Calculations on orthorhombic NbCu$_{3}$Al in Cmcm (uniaxially strained by +1.5% along [001]) with mBEEF yield a D(E) averaged from about 0.2 eV below to about 0.2 eV above E$_{F}$ of 0.439 states/eV per atom.
Calculations on W2NiPt in I4/mmm with MACE-MPA-0 (machine-learned potential) yield a V/N of 14.6 Å³ per atom.
Calculations on hexagonal Co$_{12}$PdRu$_{3}$ in P$\bar{6}$m2 with LDA yield a D(E) averaged from about 0.4 eV below to about 0.4 eV above E$_{F}$ of 1.266 states/eV per atom, a spin polarization around the Fermi energy of -6.02 % and a maximum local spin moment of 1.537 μB.
Calculations on monoclinic BaVAs$_{2}$O$_{8}$ in C2/m (external pressure of 15 GPa) with PBEsol+DMFT yield a long-time d-shell moment in the paramagnet (maximum over sites) of 0.979 μB and a maximum equal-time d-shell moment of 1.530 μB.
With SevenNet-0 (machine-learned potential), we obtain for monoclinic InP$_{3}$N$_{4}$ in Cm (remark: doubtful: it relaxed to a cell whose proportions differ from the given one's by over 8%) a V/N of 13.1 Å³ per atom.
Calculations on trigonal PbZn$_{3}$SSe$_{3}$ in P3m1 (at the lattice parameters of PbCd$_{3}$SSe$_{3}$) with MS0 yield a theoretical E$_{gap}$ of 1.28 eV.
With LDA, we obtain for COTe in R3m an electron effective mass of 0.83 mₑ.
Calculations on tetragonal CuH$_{4}$WNTe$_{4}$ in I$\bar{4}$ with HSE06+D3 yield a theoretical E$_{gap}$ of 1.16 eV.
Calculations on orthorhombic SnMgSe$_{2}$ in Pmc2$_{1}$ with HSE06 yield a formation enthalpy of -0.84 eV/atom.
In the lab, C13H6F3I2N (P212121) at ambient pressure shows a volume of 13.91 Å³/atom (120 K, diffraction). Calculations on orthorhombic C$_{13}$H$_{6}$F$_{3}$I$_{2}$N in P2$_{1}$2$_{1}$2$_{1}$ (external pressure of 4 GPa) with HSE06+D3 yield a V/N of 11.4 Å³ per atom.
With r2SCAN, we obtain for rhombohedral Co$_{4}$PtRh$_{3}$ in R3m (external pressure of 10 GPa) a magnetic moment of 1.18 μB/atom.
Calculations on tetragonal CsAg$_{2}$OCl in P4/mmm with GAM yield a V/N of 27.7 Å³ per atom.
Calculations on tetragonal NbMo$_{7}$ in P4/mmm with revTPSS yield a V/N of 15.7 Å³ per atom.
With PBEsol+DMFT, we obtain for tetragonal molybdenum digermanide a long-time d-shell moment in the paramagnet (maximum over sites) of 0.000 μB, a maximum equal-time d-shell moment of 1.712 μB and an effective mass enhancement of 1.072.
Calculations on Ag2Al2S3Te in C2 (+0.8% uniaxial strain along [001]) with PBEsol yield a theoretical E$_{gap}$ of 1.45 eV.
With PBEsol, we obtain for hexagonal NbIrCo in P6$_{3}$/mmc a lowest ω$_{opt}$(Γ) (< 0 if imaginary) of 109.2 1/cm.
As measured, unstrained ZnGeAs2 (I-42d) has a volume of 22.40 Å³/atom (diffraction). Calculations on chalcopyrite zinc germanium diarsenide (uniaxially strained by +2.4% along [100]) with HSE06 yield a V/N of 22.9 Å³ per atom.
Calculations on orthorhombic Ga$_{4}$SbAs$_{3}$ in Cmc2$_{1}$ with HSE06 yield a theoretical density of 5.341 g/cm^3, a mean NN distance of 2.483 angstrom, a length of lattice vector a of 8.172 angstrom, a length of lattice vector b of 14.15 angstrom and a c of 6.725 angstrom.
With HSE06, we obtain for tetragonal Y$_{2}$MnPd$_{4}$As$_{3}$ in P$\bar{4}$m2 a theoretical E$_{gap}$ of 0.00 eV.
With PBEsol+DMFT, we obtain for orthorhombic Mn$_{3}$CuAl$_{4}$ in Pmmm (-1.2% (001) biaxial strain) a long-time d-shell moment in the paramagnet (maximum over sites) of 1.942 μB, a maximum equal-time d-shell moment of 2.546 μB and an effective mass enhancement of 3.538.
With r2SCAN, we obtain for cubic Er$_{3}$PbB in Pm$\bar{3}$m a magnetic moment of 1.79 μB/atom.
Calculations on orthorhombic Nb$_{2}$Ag in Fmmm with PBEsol yield a lowest ω$_{opt}$(Γ) (< 0 if imaginary) of 73.20 1/cm.
With PBEsol, we obtain for Mn2Pd4InSb in R-3m a magnetic moment of 1.06 μB/atom.
Calculations on tetragonal La$_{2}$HfRh$_{4}$Ge$_{3}$ in P$\bar{4}$m2 with r2SCAN yield a length of lattice vector a of 4.203 angstrom, a c of 10.86 angstrom, a theoretical density of 9.398 g/cm^3, a mean NN distance of 2.670 angstrom, a smallest first-neighbour distance of hafnium of 2.626 angstrom and a longest Hf bond length in the first coordination shell of 2.626 angstrom.
Calculations on tetragonal Ru$_{4}$CuAl$_{3}$ in P4/mmm with mBEEF yield a V/N of 12.9 Å³ per atom.
Calculations on W2Ir3Co3 in P-6m2 (-1.5% biaxial strain in the (11-20) plane) with PBEsol yield a magnetic moment of 0.15 μB/atom.
Calculations on cubic Yb$_{3}$InC in Pm$\bar{3}$m (uniaxially strained by -0.5% along [111]) with PBEsol yield a D(E) averaged from about 0.2 eV below to about 0.2 eV above E$_{F}$ of 1.503 states/eV per atom, an E$_{strained}$ − E$_{unstrained}$ of 0.120 meV/atom and a uniaxial tensile stress (negative in compression) of -0.281 GPa.
With r²SCAN+D3(BJ)-ATM, we obtain for monoclinic C$_{6}$H$_{6}$O$_{4}$ in P2$_{1}$ (external pressure of 1 GPa) an electron effective mass of 2.17 mₑ.
With PBEsol, we obtain for hexagonal Cu$_{6}$BiSn in P$\bar{6}$m2 a D(E) averaged from about 0.2 eV below to about 0.2 eV above E$_{F}$ of 0.276 states/eV per atom.
Calculations on monoclinic HfZr$_{2}$N$_{3}$ in P2$_{1}$/m with r2SCAN yield a Debye temperature Θ$_{D}$ from the average sound velocity of 599.2 K.
Calculations on tetragonal In$_{4}$GeP$_{2}$Te in I$\bar{4}$2m with PBEsol yield a formation enthalpy of -0.12 eV/atom.
With rVV10, we obtain for monoclinic C$_{22}$H$_{18}$N$_{2}$O$_{2}$S$_{4}$ in P2$_{1}$/c (external pressure of 2 GPa) a lowest ω$_{opt}$(Γ) (< 0 if imaginary) of 29.21 1/cm.